## TiWTaC3 (space group No. 156)
HSE results
volume: 10.4 A^3/atom

## Cu2In (space group No. 15), under biaxial strain of -1.2% in the (010) plane
CHGNet 0.3.0 (machine-learned potential) results
volume: 15.1 A^3/atom

## SnPbSeTe (space group No. 31)
SCAN+rVV10 results
volume: 30.8 A^3/atom

## Na2LiSe3 (space group No. 8)
r²SCAN results
volume: 25.5 A^3/atom

## SnS2 (space group No. 122)
r²SCAN+rVV10 results
remark: doubtful: it relaxed to a cell whose proportions differ from the given one's by over 8%
volume: 27.0 A^3/atom

## ZnHfN2 (space group I-42d), +1.6% biaxial strain in the (001) plane
r²SCAN+D3(BJ) results
volume: 13.5 A^3/atom

## V4GaC2P (space group No. 187)
PET-OMAD-S (machine-learned potential) results
volume: 11.2 A^3/atom

## Hg2SeTe (space group P3m1)
PET-MAD-S 1.6 (machine-learned potential) results
volume: 32.6 A^3/atom

## YSc3S4 (space group No. 221)
GGA-PBEsol results
volume: 18.0 A^3/atom

## Ta3IrNi2 (space group P4/mmm)
GGA-PBEsol results
volume: 14.5 A^3/atom

## BaSrCa2N8 (space group No. 3)
HSE results
volume: 15.0 A^3/atom

## Ta2GeC (space group No. 160)
DFT-LDA results
volume: 13.6 A^3/atom

## HgTe (space group No. 154)
MACE-MPA-0 (machine-learned potential) results
volume: 33.4 A^3/atom
experiment: HgTe (F-43m): volume 33.50 Å³/atom (diffraction)

## BaAsO3 (space group No. 225)
GGA-PBEsol results
volume: 12.9 A^3/atom

## ZnAl2SiN4 (space group No. 6)
r²SCAN results
volume: 10.4 A^3/atom

## MnGaSn (space group No. 107), under biaxial strain of +1.5% in the (001) plane
HISS results
volume: 20.8 A^3/atom

## InS (space group No. 58), under biaxial strain of -1.6% in the (001) plane
GGA-PBEsol results
remark: doubtful: it relaxed to a cell whose proportions differ from the given one's by over 8%
volume: 22.5 A^3/atom
experiment: unstrained InS (Pnnm): volume 23.29 Å³/atom (diffraction)

## VZr2 (space group No. 191)
GGA-PBEsol results
volume: 18.8 A^3/atom

## KLaO2 (space group P63/mmc)
GGA-PBEsol results
volume: 18.3 A^3/atom
experiment: KLaO2 (R-3m): volume 18.49 Å³/atom (diffraction)

## Zr2HgN (space group Cmcm)
r²SCAN results
volume: 16.8 A^3/atom

## Zr4PdAg (space group I422)
PET-OMAD-S (machine-learned potential) results
volume: 20.0 A^3/atom

## MgGa2Se3Te (space group No. 1)
vdW-DF2 results
volume: 30.2 A^3/atom

## NiAs-type TiSe (space group No. 194), under biaxial strain of -1% in the (11-20) plane
r²SCAN+rVV10 results
volume: 16.9 A^3/atom
experiment: unstrained TiSe (P63/mmc): volume 17.06 Å³/atom (diffraction)

## Ti3MoNi2 (space group No. 123)
r²SCAN results
volume: 14.2 A^3/atom